compound & symmetry & case & functional & remark & result & observed \\
\hline
NdPt2SiGe & I4mm & - & optB88-vdW+U+SOC & - & density of states N(E) averaged over approximately E_F ± 0.2 eV 0.645 states/eV per atom; maximum local spin moment 2.829 Bohr magnetons; largest absolute orbital contribution to an atom's magnetic moment 0.690 Bohr magnetons & - \\
Ga4AlInN6 & R3 & - & PET-OMat-S+D3(BJ) (machine-learned potential) & - & bulk modulus 169 GPa & - \\
CuInO2 & C2 & - & DFT (PBEsol) & - & density of states N(E) averaged over approximately E_F ± 0.2 eV 0.393 states/eV per atom & - \\
BaHfAs2O8 & P-3m1 & lattice parameters set to BaHfP2O8 values & DFT-LDA & - & CBM effective mass 0.49 m₀ & - \\
CrTeBr & C2/m & - & HSE06 hybrid DFT & - & maximum local spin moment 3.409 Bohr magnetons & - \\
Mn3Sn & P6_3/mmc & under 4 GPa & DFT (PBEsol) & - & net spin moment 1.22 μB per atom & - \\
C38H22 & P21/c & at 0.5 GPa & PET-MAD-S 1.6+D3(BJ) (machine-learned potential) & - & mean atomic volume 9.9 Å3/atom & C38H22 (P21/c) at ambient pressure: volume 10.64 Å³/atom (173 K, diffraction) \\
TaNi6Cd & P4/mmm & - & DFT (PBEsol) & - & mean atomic volume 12.1 Å3/atom & - \\
WMo2Al8 & C2/m & - & optPBE-vdW & - & density of states N(E) averaged over approximately E_F ± 0.4 eV 0.195 states/eV per atom & - \\
CTe2 & Cmce & - & rVV10 & - & mean atomic volume 32.9 Å3/atom & - \\
TiAl3-type VPt3 & - & -3% [001] uniaxial strain, lateral dimensions fixed & PBEsol+DMFT & - & maximum PM-phase persistent d-shell moment 0.596 Bohr magnetons; largest unscreened (instantaneous) d-shell local moment 1.946 Bohr magnetons; quasiparticle mass renormalisation 1.336 & - \\
Mg2SnSe4 & I-42m & - & PET-MAD-S 1.6+D3(BJ) (machine-learned potential) & - & mean atomic volume 28.0 Å3/atom & - \\
ScTaCo4Ga2 & P-6m2 & - & HISS & - & density of states N(E) averaged over approximately E_F ± 0.2 eV 0.271 states/eV per atom; spin polarisation in the vicinity of the Fermi level -29.81 %; maximum local spin moment 1.921 Bohr magnetons & - \\
Hg2Mg4S2Te3Se & Cm & - & r2SCAN meta-GGA & - & hole effective mass m_h* harmonically averaged over directions 0.248 m₀ & - \\
Ca2Ge4Se3S3 & P2/m & - & DFT-LDA & - & bulk modulus 68 GPa & - \\
PbTaNbO6 & P-1 & ordered, space group P-1, 33% unlike pairs & sX-LDA & doubtful: it includes the strain energy of another functional's geometry & relative energy E_rel (reference: Cm ordering) -0.015 meV/atom & - \\
Si5P & - & sheet, on the lattice of As5P & DFT (PBEsol) & - & mean NN distance 2.297 angstrom; out-of-plane distance between the outermost atoms 3.912 angstrom; Si-site bond length averaged over the 3 nearest neighbours 2.364 angstrom & - \\
C28H22O2S4 & P2_1/c & under 0.5 GPa & HLE17 & - & CBM effective mass 3.55 m₀ & - \\
HfZr3P4 & P3m1 & - & DFT (PBEsol) & - & density of states N(E) averaged over approximately E_F ± 0.4 eV 0.290 states/eV per atom & - \\
Ti6O & P-31c & (0001) in-plane biaxial strain of +1% & SevenNet-0 (machine-learned potential) & - & strain energy per atom 1.613 meV/atom; mean in-plane stress (negative in compression) 1.629 GPa & - \\
Sn4PbCdSe6 & C2/m & - & MS-B86bl & doubtful: the gap is so narrow that the bands may be inverted & hole effective mass m_h* harmonically averaged over directions 0.169 m₀ & - \\
In2GaAlN4 & Amm2 & uniaxial strain ∥ [100]: -1% & revTPSS & - & mean atomic volume 13.2 Å3/atom & - \\
BaSrMgS2I2 & Cmmm & - & DFT (PBEsol) & - & formation enthalpy -1.87 eV per atom & - \\
rock-salt NpP & - & - & WC & - & net spin moment 1.80 μB per atom & - \\
YVNi2Sn2 & R3m & - & MACE-MPA-0 (machine-learned potential) & - & mean atomic volume 19.5 Å3/atom & - \\
Zr3B2 & P4/mbm & - & HSE06 hybrid DFT & - & stiffness matrix element C33 227.6 GPa; stiffness matrix element C44 101.0 GPa; Poisson's ratio ν_H in the Hill approximation 0.276; polycrystalline longitudinal elastic wave velocity v_l 6.353 km/s; polycrystalline shear wave velocity 3.536 km/s; θ_D^el 474.6 K & - \\
ordered Ba0.5Sr0.5Si2 & P6/mmm & - & PET-OMat-S (machine-learned potential) & - & modulus of rigidity (Hill average) 14.35 GPa; modulus of elasticity (Hill average) 39.44 GPa; stiffness matrix element C11 71.98 GPa; stiffness matrix element C12 66.77 GPa; stiffness matrix element C13 27.28 GPa; stiffness matrix element C33 87.74 GPa & - \\
Ru3Pt & Imm2 & lattice parameters set to Ru3Ni values & DFT-LDA & - & density of states N(E) averaged over approximately E_F ± 0.2 eV 0.959 states/eV per atom; average Fermi velocity 4.278 10⁵ m/s & - \\
TiW3Co8 & P3m1 & lattice parameters set to TiNb3Co8 values & DFT (PBEsol) & - & density of states N(E) averaged over approximately E_F ± 0.4 eV 1.537 states/eV per atom; spin polarisation in the vicinity of the Fermi level -3.83 %; maximum local spin moment 0.455 Bohr magnetons & - \\
Ag2HgPbSe4 & Pmn2_1 & - & DFT (PBEsol) & - & formation enthalpy -0.11 eV per atom & - \\
Ti3B2O & C2/c & - & DFT (PBEsol) & - & polycrystalline longitudinal elastic wave velocity v_l 8.960 km/s; polycrystalline shear wave velocity 5.230 km/s; θ_D^el 788.7 K & - \\
Mn3Al2B2 & Cmmm & antiferromagnetic order between adjacent (100) planes & r2SCAN meta-GGA & - & mean atomic volume 10.3 Å3/atom & - \\